crystal & space group & case & measured & theory & remark & result \\
\hline
O5 Pb1 Se2 & P2_1/c, #14 & -1% uniaxial strain parallel to [010] & O5 Pb1 Se2 (P21/c): a = 4.515 Å (295 K, diffraction structure determination, on the paper's own axes); unstrained O5 Pb1 Se2 (monoclinic): density = 5.93 g/cm³ (X-ray diffraction) & DFT (r2SCAN) & - & a 4.582 Å; lattice parameter b 9.437 Å; c 12.55 Å; mass density 5.828 g/cm³; average nearest-neighbor distance 1.800 Å; minimum first-shell coordination distance d_min of Se 1.670 Å \\
WVS4 & P-6m2 & - & - & PBE+D3(BJ) & - & a 3.147 Å; c 11.85 Å; mass density 5.931 g/cm³; average nearest-neighbor distance 2.373 Å; minimum first-shell coordination distance d_min of V 2.342 Å; longest V–neighbour distance in the first coordination sphere 2.342 Å \\
TiGeO4 & P-4m2 & at 4 GPa & - & DFT (PBE) & - & a 3.310 Å; c 5.425 Å; mass density 5.155 g/cm³; average nearest-neighbor distance 1.859 Å; minimum first-shell coordination distance d_min of Ge 1.857 Å; longest Ge–neighbour distance in the first coordination sphere 1.857 Å \\
Bi1 S1 Sb1 Te2 & R3m, #160 & (0001) plane strained biaxially by -1% & - & PBE+D3(BJ) & - & a 4.155 Å; c 29.24 Å; mass density 7.044 g/cm³; average nearest-neighbor distance 2.918 Å; minimum first-shell coordination distance d_min of Bi 3.019 Å; longest Bi–neighbour distance in the first coordination sphere 3.272 Å \\
chalcopyrite AgGaS2 & I-42d & - & a = 5.755 Å, density = 4.702 g/cm³ (298 K) & DFT (PBE) & - & a 5.772 Å; c 10.62 Å; mass density 4.540 g/cm³; average nearest-neighbor distance 2.378 Å; minimum first-shell coordination distance d_min of Ag 2.563 Å; longest Ag–neighbour distance in the first coordination sphere 2.563 Å \\
F3 N3 Re2 & C2, #5 & +1.5% uniaxial strain parallel to [001] & - & DFT (PBEsol) & - & a 8.482 Å; lattice parameter b 5.149 Å; c 4.672 Å; mass density 7.703 g/cm³; average nearest-neighbor distance 1.858 Å; minimum first-shell coordination distance d_min of F 1.984 Å \\
ScIn2GaN4 & Cm & -1.5% biaxial strain in the (001) plane & - & DFT (PBEsol) & - & a 12.33 Å; lattice parameter b 3.377 Å; c 5.981 Å; mass density 5.992 g/cm³; average nearest-neighbor distance 2.026 Å; minimum first-shell coordination distance d_min of Sc 2.042 Å \\
Al1 I2 Ti5 & I4/mmm, #139 & -3% uniaxial strain parallel to [001] & - & PBE+D3(BJ) & - & a 3.932 Å; c 21.35 Å; mass density 5.233 g/cm³; average nearest-neighbor distance 2.799 Å; minimum first-shell coordination distance d_min of I 2.856 Å; longest I–neighbour distance in the first coordination sphere 2.856 Å \\
Ag2 Br2 I1 Na1 & P3m1, #156 & (11-20) plane strained biaxially by +3% & - & DFT (PBEsol) & - & a 4.273 Å; c 10.28 Å; mass density 5.547 g/cm³; average nearest-neighbor distance 2.877 Å; minimum first-shell coordination distance d_min of Na 2.947 Å; longest Na–neighbour distance in the first coordination sphere 3.263 Å \\
Ni1 O1 & Fm-3m, #225 & - & a = 4.177 Å (undoped) & DFT (PBE) & not the ground state; doubtful & a 4.213 Å; average nearest-neighbor distance 2.106 Å \\
Mo1 N2 Ti1 & P6_3/mmc, #194 & - & - & DFT (LDA) & - & a 2.817 Å; c 10.99 Å; mass density 7.553 g/cm³; average nearest-neighbor distance 2.124 Å; minimum first-shell coordination distance d_min of Ti 2.140 Å; longest Ti–neighbour distance in the first coordination sphere 2.140 Å \\
Ba3 O9 Sn1 Ti2 & P4/mmm, #123 & - & - & DFT (PBE) & - & a 4.078 Å; c 12.19 Å; mass density 6.311 g/cm³; average nearest-neighbor distance 2.178 Å; minimum first-shell coordination distance d_min of Sn 2.039 Å; longest Sn–neighbour distance in the first coordination sphere 2.134 Å \\